Computed values

* CoPt2 (space group Immm): HSE12s volume 14.7 Å3/atom
* ordered Na0.5Li0.5MgBN2 (space group C222): PBEsol static ε_r 5.5
* ordered Sr1.5Ca2.5RuN4 (space group P1): r²SCAN average distance from Sr to its 4 nearest neighbors 2.570 Å
* Sc2GaN3 (space group Immm), (001)-plane biaxial strain: +2.4%, cell clamped out of plane: HSE06 computed band gap 2.01 eV
* ordered Sn0.4375Si0.5625 (space group R3m): SG4 (remark: doubtful: it includes the strain energy of another functional's geometry) E_f 0.17 eV/atom
* SnGe5SiC (space group Pm): PET-OMAD-S (machine-learned potential) bulk modulus B_0 78 GPa
* MgZr3N (space group Pmmm), (100)-plane biaxial strain: -3.6%, cell clamped out of plane: PBEsol min. optical phonon freq. at Γ (imag. as negative) 145.5 cm-1
* NbTiFe (space group Imma): r²SCAN (remark: doubtful) magnetization M 0.37 Bohr magnetons per atom
* SrBa2PbTeSe3 (space group Pm): PET-OMAD-S (machine-learned potential) (remark: without LO-TO splitting) highest optical phonon frequency at Γ 144 cm-1
* Ir4Cu3 (space group R3), external pressure of 20 GPa: PBEsol volume 12.3 Å3/atom
* Fe3Ni4Ge (space group P4/mmm), external pressure of 8 GPa: HSE06 (remark: doubtful: the cell isn't fully relaxed) min. optical phonon freq. at Γ (imag. as negative) 151.4 cm-1
* WRuN (space group P2/m): PBEsol E_f -0.07 eV/atom
* Ge7S5SeTe (space group R3m): r²SCAN (remark: doubtful: it relaxed to a cell whose proportions differ from the given one's by over 8%) volume 22.6 Å3/atom
* WNi2 (space group P6/mmm): HSE06 bulk modulus B_0 280 GPa
* NbRh4Al5 (space group P4/mmm): HSE06 bulk modulus B_0 200 GPa
* AgCu2Sn2 (space group P-6m2): HSE06 E_f 0.20 eV/atom
* KAlSi (space group P-6m2): PBEsol min. optical phonon freq. at Γ (imag. as negative) 101.0 cm-1
* CdO (cadmium oxide) (space group P63/mmc): r²SCAN modulus of rigidity (Hill average) 24.82 GPa, Hill Young's modulus E_H 69.66 GPa, total energy with respect to the NaCl-type structure 49.86 meV/atom, ν (Hill average) 0.404, longitudinal sound velocity v_l (polycrystalline) 4.725 km/s, transverse acoustic velocity v_T in polycrystalline form 1.900 km/s
* Mg2ScSn (space group P4/mmm): PBEsol E_f -0.42 eV/atom
* ordered Cd0.25Zn0.75Te (space group R3m): GW (G0W0@r2SCAN) computed lowest direct bandgap 2.154 eV
* tetragonal barium peroxide, -1.5% (110) biaxial strain: r²SCAN volume 16.2 Å3/atom; vs measured: unstrained BaO2 (I4/mmm): volume 16.33 Å³/atom (diffraction)
* Rb3WO3F3 (space group R3): r²SCAN static ε_r 7.1
* BaTiN2 (space group P4/nmm): PBEsol min. optical phonon freq. at Γ (imag. as negative) 80.91 cm-1
* ordered SnS0.25Se0.25Te0.5 (space group R3m), (11-20)-plane biaxial strain: +3.6%, cell clamped out of plane: PET-OMat-S (machine-learned potential) (remark: doubtful: the cells may differ in a second way, such as a distortion that only some of them made, so their differences needn't come from the stated change; without LO-TO splitting) highest optical phonon frequency at Γ 182 cm-1